Task: estimate the r2SCAN result for Rb2GdScO4 (space group Pc).
Answer: D_calc 4.30 g/cm3, formation energy with respect to competing phases 81 meV/atom and E_coh 5.43 eV atom⁻¹

Q: What does r2SCAN give for YNi3 (space group P3m1)?
A: The mean atomic volume is 14 Å³/atom.
As measured, YNi3 (R-3m) has a volume of 14.57 Å³/atom (diffraction).

Q: What does r2SCAN give for Tl3Zr6N4 (space group Cmcm) (no spin)?
A: The mean atomic volume is 17 Å³/atom.

Task: estimate the r2SCAN result for Sc2WO6 (space group P21/c).
Answer: bulk modulus B_0 115 GPa

Task: estimate the r2SCAN result for NbMoC (space group P3m1).
Answer: D_calc 8.39 g/cm3, formation energy with respect to competing phases 94 meV/atom, E_coh 6.92 eV atom⁻¹ and electronic density of states at the Fermi level N(E_F) 0.38 per eV per atom

Q: What does r2SCAN give for the (112) surface of PtCu2Be9 (space group P-4m2)?
A: The surface energy is 2.4 J m⁻².

Task: estimate the r2SCAN result for HfZrO4 (space group Pmma).
Answer: net spin moment 0.0 μ_B/atom

Task: estimate the r2SCAN result for In7Ga5O18 (space group P-62m).
Answer: D_calc 6.75 g/cm3, formation energy with respect to competing phases 11 meV/atom and E_coh 4.68 eV atom⁻¹

Task: estimate the r²SCAN+rVV10 result for the (100) surface of KIr4Sb12 (space group Im-3).
Answer: surface energy 1.0 J m⁻²

Q: What does r2SCAN give for Ca3MgHfSi3O12 (space group Ia-3)?
A: The shear elastic modulus is 82 GPa and the Young's modulus of elasticity is 206 GPa.

Task: estimate the r2SCAN result for InGaN2 (space group P-4m2).
Answer: formation energy from the elements -0.3 eV atom⁻¹

Task: estimate the r²SCAN+rVV10 result for Cu4ZnGa2GeS8 (space group P-42m).
Answer: mean atomic volume 18 Å³/atom